When GaAl6As5Bi2 (space group #160) is calculated with GFN1-xTB (tight binding), the volume is 26 Å^3/atom.
When GaAl2BN4 (space group Pm) is calculated with PBEsol, the static k value is 12.
We ran PBEsol on KSnSb (space group #160) and found that its volume is 36 Å^3/atom. Experimentally, KSnSb (P63mc) has a volume of 35.89 Å³/atom (diffraction).
We ran r²SCAN+rVV10 on Ni2PdO4 (space group #65) (remark: not the ground state) and found that its volume is 11 Å^3/atom.
We ran SevenNet-0 (machine-learned potential) on CrGaNbVO8 (space group #8) and found that its bulk modulus B is 85 GPa.
When Zr8Pt2AgAu (space group #139) is calculated with LDA, the density of states within about 0.4 eV of the Fermi energy is 0.672 states/eV per atom.
We ran PBEsol on GeSiO4 (space group #9) and found that its volume is 16 Å^3/atom.
We ran N12 on Ga2BN2P (space group #44) (uniaxial [001] strain of -1%) and found that its volume is 11 Å^3/atom.
When LuMgTi4Co6 (space group #139) is calculated with PBEsol, the density of states within about 0.4 eV of the Fermi energy is 0.834 states/eV per atom, the spin polarization P close to the Fermi level is 1.04 %, the Hill-averaged shear modulus GH is 55.28 GPa, the aggregate Young's modulus Y (VRH) is 147.7 GPa, the elastic constant C11 is 232.3 GPa and the elastic constant C12 is 94.46 GPa.
When TaRu5Si4 (space group #123) is calculated with r2SCAN (remark: without LO-TO splitting), the highest-frequency Γ mode without LO–TO splitting is 457 cm^-1.
When Cu3In3SiSe8 (space group #81) is calculated with r²SCAN+SOC, the volume is 25 Å^3/atom.
We ran PBEsol on lithium perrhenate (space group #82) and found that its static k value is 3.
We ran LDA on GeSbSe3 (space group #148) and found that its elastic constant C44 is 15.31 GPa, its frequency of the highest optical mode at Γ in the computed cell is 313.9 cm^-1 and its Poisson's ratio (Hill) is 0.275.
When RbAcS2 (space group #194) is calculated with optB86b-vdW, the volume is 32 Å^3/atom.
When Ga7Sb5As2 (space group #160) is calculated with LDA, the calculated energy band gap is 0.0 eV.
When Cs3TeO3F3 (space group #146) is calculated with PBEsol, the volume is 21 Å^3/atom.
When Sc2ZnIn (space group #123) (under +4.5% shear between [100] and [001]) is calculated with r2SCAN, the density of states within about 0.2 eV of the Fermi energy is 0.678 states/eV per atom, the average band velocity magnitude at EF is 3.158 10⁵ m/s, the strain energy is 9.528 meV atom⁻¹ and the shear stress τ is 3.330 GPa.
We ran r2SCAN on BaTiAs2 (space group #194) and found that its theoretical density is 5.642 g/cc, its mean NN distance is 2.800 Å, its a is 3.963 Å, its unit-cell parameter c is 14.50 Å and its mean distance between the titanium site and the 6 closest atoms is 2.659 Å.
We ran PET-MAD-S 1.6 (machine-learned potential) on Ag4Cu3AuSb4 (space group I-42m) and found that its formation energy per atom is 0.1 eV per atom.
When Ga5P3Sb2 (space group R3m) (+0.8% uniaxial strain along [11-20]) is calculated with PBEsol, the strain energy is 0.445 meV atom⁻¹ and the applied uniaxial stress (σ > 0 for tension) is 0.773 GPa.
When MgPtPdSn (space group #216) is calculated with PBEsol, the bulk modulus B is 141 GPa.
We ran r2SCAN on Si4Ge3Sn (space group #8) (-3% equibiaxial strain in (001), other strain components zero) (remark: without LO-TO splitting) and found that its highest-frequency Γ mode without LO–TO splitting is 526 cm^-1.
When NbPt3 (space group #123) is calculated with BEEF-vdW, the volume is 16 Å^3/atom. In the lab, NbPt3 (P21/m) shows a volume of 15.35 Å³/atom (diffraction).
We ran HSE06 on K2TlInCl8 (space group #82) (pressure: 1 GPa) and found that its calculated lowest direct band-gap energy E_dir is 3.980 eV.